With DFT (PBEsol), we obtain for tetragonal GaIn<sub>4</sub>PAs<sub>4</sub> in I4mm a D(E) averaged from about 0.2 eV below to about 0.2 eV above E<sub>F</sub> of 0.540 states/eV per atom.
Calculations on orthorhombic NiW<sub>5</sub> in Cmmm (pressure: 7.5 GPa) with LDA (VWN) yield a D(E) averaged from about 0.2 eV below to about 0.2 eV above E<sub>F</sub> of 0.801 states/eV per atom.
With DFT-LDA, we obtain for hexagonal TaAsBr in P-6m2 a D(E) averaged from about 0.2 eV below to about 0.2 eV above E<sub>F</sub> of 0.521 states/eV per atom.
With TPSS, we obtain for an ultrathin sheet of ScGe<sub>2</sub>SbS<sub>5</sub> (ε<sub>biax</sub> = +2% in plane) a calculated bandgap of 0.87 eV.
Calculations on trigonal GaIn<sub>3</sub>Se<sub>3</sub>S in P3m1 (biaxial ε<sub>∥</sub> = -1%, (0001) plane) with PBE+D3(BJ) yield a calculated bandgap of 0.63 eV.
With MACE-MPA-0 (machine-learned potential), we obtain for tetragonal Hf<sub>2</sub>SrPbO<sub>6</sub> in P4/mmm a bulk modulus B of 168 GPa.
Calculations on CdI2-type HfS<sub>2</sub> (biaxial ε<sub>∥</sub> = +3%, (0001) plane) with HSE06@PBE yield a calculated minimum vertical band gap of 2.742 eV.
With PET-OMat-S (machine-learned potential), we obtain for trigonal Al<sub>3</sub>InB<sub>2</sub>N<sub>6</sub> in P3m1 a mean atomic volume of 9.9 Å³ per atom.
With DFT-LDA, we obtain for cubic PbTiBa<sub>2</sub>O<sub>6</sub> in Fm-3m a second-order elastic constant C<sub>44</sub> of 89.94 GPa.
Calculations on B1 TiC with PBE+SOC yield a mean atomic volume of 10.2 Å³ per atom. As measured, it has a volume of 10.13 Å³/atom (diffraction).
Calculations on trigonal In<sub>2</sub>NP in P3m1 (+1.6% (10-10) biaxial strain, out-of-plane dimension fixed) with r2SCAN meta-GGA yield a mean nearest-neighbor separation of 2.294 Å, a shortest N–X distance (X in the first shell) of 2.193 Å and a longest N bond length in the first coordination shell of 2.326 Å.
Calculations on an ultrathin sheet of GaTe with PET-OMAD-S (machine-learned potential) yield a lowest ω<sub>opt</sub>(Γ) (< 0 if imaginary) of 42.47 cm-1.
Calculations on orthorhombic NbPb<sub>2</sub>ScO<sub>6</sub> in Pmm2 (uniaxially strained by +1.6% along [010]) with DFT (PBEsol) yield a mean atomic volume of 13.7 Å³ per atom.
With DFT (PBE), we obtain for orthorhombic Cu<sub>2</sub>Ag<sub>2</sub>OS in Cmm2 (uniaxially strained by -1% along [100]) a longest S bond length in the first coordination shell of 2.359 Å and an average lateral strain of 0.414 %.
Calculations on cubic CaBa<sub>2</sub>TeO<sub>6</sub> in Fm-3m with r²SCAN+SOC yield a mean atomic volume of 14.9 Å³ per atom.
Calculations on orthorhombic W<sub>7</sub>Nb in Cmmm with MACE-MPA-0 (machine-learned potential) yield a mean atomic volume of 16.3 Å³ per atom.
With PET-MAD-S 1.6+D3(BJ) (machine-learned potential), we obtain for rhombohedral AlGaAsSb in R3m (biaxial ε<sub>∥</sub> = +2%, (0001) plane) a mean atomic volume of 26.2 Å³ per atom.
Calculations on trigonal Sn<sub>2</sub>S<sub>2</sub>SeTe in P3m1 with r²SCAN+rVV10 yield a lowest ω<sub>opt</sub>(Γ) (< 0 if imaginary) of -146.8 cm-1.
With PET-MAD-S 1.6 (machine-learned potential), we obtain for trigonal Hg<sub>2</sub>Mg<sub>2</sub>Se<sub>3</sub>Te in P3m1 a second-order elastic constant C<sub>44</sub> of 10.55 GPa, a Poisson's ratio (Hill) of 0.361, a longitudinal wave velocity of the polycrystalline aggregate of 3.300 km/s, a speed of sound (shear waves, polycrystal) of 1.540 km/s and a Debye temperature from elastic constants of 166.6 K.
Calculations on hexagonal SnFe<sub>3</sub> in P6<sub>3</sub>/mmc (ferromagnetic (0001) planes stacked antiferromagnetically) with r2SCAN meta-GGA yield a magnetic moment of 0.00 μB per atom. Measurements on SnFe3 (P63/mmc) find a saturation moment per atom of 1.7 μB (single crystal, 2 K, SQUID magnetometry).
With GW (G₀W₀@PBEsol), we obtain for wurtzite CdS (uniaxially strained by -2.4% along [11-20]) a calculated bandgap of 1.91 eV. In experiments on unstrained CdS (wurtzite, P63mc), the band gap is 2.45 eV (direct).
Calculations on the hafnium niobium titanium oxide HfNbTi2O8 in Cmm2 (under +3% shear between [100] and [001]) with HSE06 hybrid DFT yield a magnetic moment of 0.08 μB per atom.
Calculations on a sheet of GeWTe3 (on the lattice of GeCrTe3) with DFT (PBE) yield an electron affinity of 4.30 eV.
Calculations on a sheet of InS (+1.5% uniaxial strain in its plane, at right angles to a shortest lattice vector) with MACE-MPA-0 (machine-learned potential) yield a strain energy of 1.393 meV/atom and a uniaxial stress (tension positive) of 0.878 N/m.
Calculations on an ultrathin sheet of InBr with DFT (PBE) yield a VBM depth below vacuum of 5.04 eV.
With MACE-MPA-0 (machine-learned potential), we obtain for alpha-cristobalite GeO<sub>2</sub> in P4<sub>1</sub>2<sub>1</sub>2 (biaxial ε<sub>∥</sub> = -1.6%, (110) plane) a strain energy of 1.027 meV/atom and an average in-plane stress (tensile positive) of -0.651 GPa.
With DFT (PBEsol), we obtain for orthorhombic GaCuCoSb in Pmc2<sub>1</sub> (biaxial ε<sub>∥</sub> = -1%, (001) plane) a longest Ga bond length in the first coordination shell of 2.610 Å and a strain along the (001) plane normal of 1.388 %.
With DFT (PBEsol), we obtain for rhombohedral Ta<sub>4</sub>ZrC<sub>5</sub> in R-3m (+2.4% strain along the [0001] axis, no transverse cell relaxation) a D(E) averaged from about 0.2 eV below to about 0.2 eV above E<sub>F</sub> of 0.294 states/eV per atom, a strain energy of 10.74 meV/atom and an axial stress under uniaxial loading (tensile positive) of 12.57 GPa.
With DFT-LDA, we obtain for cubic BiRb<sub>3</sub> a mean atomic volume of 40.9 Å³ per atom.
Calculations on IrCuAl2 in Cmme (-1.2% biaxial strain in the (010) plane) with DFT (PBEsol) yield a unit cell dimension a of 5.006 Å, a b lattice parameter of 8.108 Å, a c of 5.138 Å, a ρ<sub>calc</sub> of 9.865 g/cm³, a mean nearest-neighbor separation of 2.514 Å and a shortest Ir–X distance (X in the first shell) of 2.525 Å. Experiment gives IrCuAl2 (Cmme) a = 5.065 Å (X-ray powder diffraction, on the paper's own axes).
Calculations on monoclinic PdPtSe<sub>2</sub>S<sub>2</sub> in P2<sub>1</sub> (+3% strain along the [100] axis, no transverse cell relaxation) with DFT-LDA (remark: doubtful: it relaxed to a cell whose proportions differ from the given one's by over 8%) yield a strain energy of 9.788 meV/atom and an axial stress under uniaxial loading (tensile positive) of 5.295 GPa.
With r2SCAN meta-GGA, we obtain for orthorhombic InAl<sub>2</sub>Sc<sub>3</sub>Y<sub>2</sub>N<sub>8</sub> in Pmm2 a mean atomic volume of 11.7 Å³ per atom.